Simulation summary

[SCAN] hafnium titanium tungsten carbide Hf₂TiW₃C₂ (P3m1): calculated band gap = 0.00 eV
[DFT-HSE06] ordered CrBr₃.₅Cl₀.₅ (Cm): calculated band gap = 1.42 eV
[DFT-r2SCAN] cesium gallium telluride CsGaTe₂ (Ama2): calculated band gap = 1.74 eV
[DFT-r2SCAN] potassium vanadium nitride KVN₂ (Fd3̄m): calculated band gap = 0.79 eV
[DFT-HSE06] Cs₂SrTe₂O₈ (R3̄m): calculated band gap = 4.76 eV
[HLE16] InGa2Sc3N6 (Amm2), +1% biaxial strain in the (001) plane: calculated band gap = 0.77 eV
[B1WC] ordered Si₀.₅Sn₀.₅ (P4₁22): calculated band gap = 0.65 eV
[HSE06+D3(BJ)] C₄H₉N₇ (P2₁/m), at 8 GPa: calculated band gap = 5.72 eV
[WC] MgCd₃SeTe₃ (Amm2): calculated band gap = 0.71 eV
[DFT-r2SCAN] Au₁₂InSn₂ intermetallic (I4/m): calculated band gap = 0.00 eV
[DFT-HSE06] rutile SnO₂, +1.6% uniaxial strain along [110], other dimensions held: calculated band gap = 2.76 eV; vs expt.: unstrained SnO2 (P42/mnm): band gap 3.6 eV (bulk)
[DFT (LDA)] TiNi intermetallic (R3̄m) (remark: doubtful: it relaxed to a cell whose proportions differ from the given one's by over 8%): calculated band gap = 0.00 eV; vs expt.: TiNi (phase not stated): band gap 0 eV (metallic, no gap)
[DFT-HSE06] copper rhodium fluoride CuRhF₆ (R3̄): calculated band gap = 0.97 eV
[CAM-B3LYP] barium tungsten oxide Ba₂WO₅ (Pnma), +2.25% shear strain between [001] and [100]: calculated band gap = 7.49 eV; vs expt.: unstrained Ba2WO5 (Pnma): band gap 3.9 eV (powder, UV-vis diffuse reflectance)
[DSH] ZnAl4Sb4S (R3m): calculated band gap = 1.22 eV
[DFT-r2SCAN] SrNiPdGaSi (Pma2): calculated band gap = 0.00 eV
[DFT-HSE06] MoNbSeTe₃ (P3m1): calculated band gap = 0.00 eV
[DFT-PBEsol] hafnium tin vanadium sulfide Hf₂SnV₂S₁₀ (P3̄m1), on the lattice of Hf2SnV2Se10: calculated band gap = 0.00 eV
[DFT (LDA)] PtTa2Te6 (C2/m), at 2 GPa: calculated band gap = 0.00 eV
[DFT-PBEsol] A15 V₃Au (Pm3̄n), -0.5% uniaxial strain along [001]: calculated band gap = 0.00 eV; vs expt.: unstrained V3Au (A15, Pm-3n): band gap 0 eV (a metal, no gap)
[DFT-r2SCAN] In₃AlP₂Sb₂ (P3m1), +1% biaxial strain in the (10-10) plane: calculated band gap = 0.00 eV
[PBEsol+D3] Ga4AlInN6 (Cmmm), -1.6% uniaxial strain along [001] (remark: doubtful: the gap is so narrow that the bands may be crossed or inverted): calculated band gap = 0.09 eV
[optB88-vdW] tantalum tungsten molybdenum nitride TaW₄MoN₆ (P3m1): calculated band gap = 0.00 eV
[DFT-HSE06] VCr₇ intermetallic (I4/mmm), at 4 GPa: calculated band gap = 0.00 eV
[TM] MoPd₃ intermetallic (R3̄m): calculated band gap = 0.00 eV
[MS-PBEl] titanium zirconium vanadium telluride TiZrVTe₆ (Cm), +0.8% biaxial strain in the (001) plane: calculated band gap = 0.00 eV
[r²SCAN+D3(BJ)] C2H12F6N2Si (C2/c), at 3 GPa: calculated band gap = 7.99 eV
[DFT (LDA)] rubidium potassium indium phosphide RbKInP (P6₃mc), on the lattice of RbKNaP: calculated band gap = 0.18 eV
[DFT-HSE06] cadmium tin selenide Cd₄SnSe₅ (I4/mmm): calculated band gap = 0.00 eV
[DFT-PBEsol] scandium telluride Sc₂Te₃ (Fddd), at 1.5 GPa: calculated band gap = 0.00 eV
[HISS] niobium selenide NbSe₂ (P4₂/mnm): calculated band gap = 0.00 eV; vs expt.: NbSe2 (trigonal prismatic polymorph): band gap 0 eV (a metal, no gap)
[DFT-HSE06] HfTaNbWSi₂ (Ama2): calculated band gap = 0.00 eV